Simulation summary

| Compound | Space group | System | expt. | Method | Remark | Result |
|---|---|---|---|---|---|---|
| Ti-Mo-Sn compound TiMoSn | I4/mmm | - | - | PBEsol | - | formation enthalpy -0.20 eV/atom |
| CuAlCl4 (copper(I) tetrachloroaluminate) | I-4 | Zn-for-Cu substitution (Zn_Cu), 20% Zn doping | undoped CuAlCl4 (P-42c): optical gap 4.3 eV (powder, diffuse reflectance edge) | r²SCAN+D3(BJ) | doubtful: it relaxed to a cell whose proportions differ from the given one's by over 8% | calculated largest E_g near the Fermi energy 1.247 eV; calculated gap between the highest occupied and lowest unoccupied levels 0.799 eV |
| SrCaMg4O6 | C2/m | - | - | rigid-ion Morse (force field) | - | bulk elastic modulus 116 GPa |
| Sc-Fe-Al compound ScFe2Al4 | I4/mmm | Zn-for-Al substitution (Zn_Al), sublattice concentration 1/16 | - | PBEsol | - | DOS within ~0.4 eV of E_F 0.623 states/eV per atom; spin polarisation of the electronic states near the Fermi level -6.77 %; cell spin magnetic moment 11.32 μB; largest local spin magnetic moment μ_spin 1.572 μB |
| MnFe2Co3 | P4/mmm | (110) surface, 8.0 Å film | - | r²SCAN | - | net spin moment 2.43 Bohr magnetons per atom |
| SiGe7 | Amm2 | - | - | r²SCAN | - | mean atomic volume 23.7 Å³ per atom |
| TiHf2Zr3GeSi2 | Amm2 | - | - | MS-B86bl | doubtful: it includes the strain energy of another functional's geometry | formation enthalpy -0.74 eV/atom |
| (11-20) ordered PbS0.2Te0.8 surface | R-3m | film thickness 6.7 Å | - | HSE06 | - | average nearest-neighbor distance ⟨d_NN⟩ 2.965 angstrom; film thickness (nucleus to nucleus) 4.662 angstrom; shortest interatomic distance d_min 2.653 angstrom |
| YLuO3 | Cm | Ba substituting for Lu (site 2 of 3), 1 in 6 | - | PET-OMat-S (machine-learned potential) | - | ΔE_sub 4.92 eV |
| lanthanum zinc silicide (LaZnSi) | I41md | neutral H at an interstitial site (H_i), 30 atoms per supercell, pure elements as reference | - | HSE06 | doubtful: it includes the strain energy of another functional's geometry | formation enthalpy -0.80 eV |
| Sc5Bi | Cmmm | (100) surface, 4.5 Å film | - | HSEsol+SOC | - | calculated band gap 0.00 eV |
| ZrTiB | Cm | - | - | optB88-vdW | - | calculated band gap 0.00 eV |
| Na2ZnTiSSe3 | Cm | - | - | r²SCAN | - | mean atomic volume 24.2 Å³ per atom |
| Sr5N2S2 | C2/m | (010) surface, 9.7 Å film | - | HISS | - | calculated minimum direct band gap 1.844 eV |
| κ-Co3AlC | Pm-3m | - | - | r²SCAN+rVV10 | - | DOS within ~0.4 eV of E_F 0.671 states/eV per atom |
| Zn-Ga compound Zn7Ga3 | P-1 | neutral antisite Ga on the Zn sublattice (Ga_Zn) (site 3 of 4), 30-atom supercell | - | LDA | - | DOS within ~0.4 eV of E_F 0.278 states/eV per atom |